Computed values

CrSbS<sub>3</sub> [P2<sub>1</sub>/m, No. 11]; r2SCAN+rVV10; site moments (Cr): 2.83 μB; vs experimental value: CrSbS3 (Pnma): ordered moment = 2.37 μB (for Cr, neutron powder diffraction)
ordered Hf<sub>0.25</sub>Zr<sub>0.75</sub>O<sub>2</sub> [I-42m, No. 121], Zr vacancy, 2b site (0, 0, 0.5), under growth conditions most favorable to the defect; r2SCAN with HSE06 band edges; formation energy with Fermi level at valence band top (charge +4): 0.37 eV; formation energy with Fermi level at valence band top (charge +3): 1.27 eV; formation energy with Fermi level at valence band top (charge +1): 4.19 eV; formation energy with Fermi level at valence band top (charge 0): 5.99 eV; formation energy with Fermi level at valence band top (charge -1): 7.90 eV; formation energy with Fermi level at valence band top (charge -2): 10.25 eV
rhombohedral Sb2Te3 [R-3m], Sb on Te's site, site 6c at 0 0 0.21, in the growth that favours it most; r2SCAN+rVV10 with HSE06 band edges; formation energy with Fermi level at valence band top (charge 0): 0.22 eV; formation energy with Fermi level at valence band top (charge -1): 0.22 eV
Li<sub>2</sub>CuO<sub>2</sub> [C2/m, No. 12], (100) facet, Li-terminated, with O beneath, from the bulk band edges; HSE; ionization energy: 5.31 eV
zircon-type ErVO<sub>4</sub>, (110) facet, terminated by 2 O, with ErV beneath, from the bulk band edges; r²SCAN (remark: 4f levels left out); ionization energy: 8.26 eV
Zr2SeS3 [C2/m], F on Se's site; HSE; transition level above valence band (+1/0): 1.33 eV; transition level below conduction band (+1/0): 0.01 eV
yavapaiite-type BaSn(PO<sub>4</sub>)<sub>2</sub>, (100) facet, O-terminated, with O beneath, from the bulk band edges; r²SCAN; electron affinity: 4.29 eV
C<sub>24</sub>H<sub>24</sub>Cl<sub>6</sub>Cu<sub>2</sub>N<sub>4</sub>O<sub>8</sub> [P-1, No. 2], (001) facet, terminated by H (out of CuO<sub>2</sub>H<sub>3</sub>), with C, N, H (out of CH), CCl, a half-occupied layer of H and N beneath, from the bulk band edges; r2SCAN+rVV10; electron affinity: 3.78 eV
α-Mg3Bi2 [P-3m1], neutral Bi vacancy, Bi-rich; r2SCAN+rVV10; formation energy: 2.25 eV
Cs<sub>2</sub>P<sub>3</sub> [Fmmm, No. 69], (001) facet, terminated by a half-occupied layer of Cs, with P beneath; r2SCAN+rVV10 (remark: The ionisation energy lies outside the usual range, so it may be wrong); outer atoms move out from slab middle (Cs): -0.30 Å
Mg<sub>3</sub>Al<sub>14</sub>O<sub>24</sub> [Cm, No. 8], Si substitutional on Al, 2a site at (0.67, 0, 0.67); DD-RSH-CAM; transition level above valence band (+1/-1): 7.01 eV; transition level below conduction band (+1/-1): 1.57 eV
hexagonal La<sub>2</sub>O<sub>3</sub> [P-3m1, No. 164], N in an interstitial position; r2SCAN with HSE06 band edges (remark: further charges may be stable); unpaired electrons (charge +3): 0.00; unpaired electrons (charge +2): 1; unpaired electrons (charge +1): 2; unpaired electrons (charge 0): 1; unpaired electrons (charge -1): 0.00; unpaired electrons (charge -3): 0.00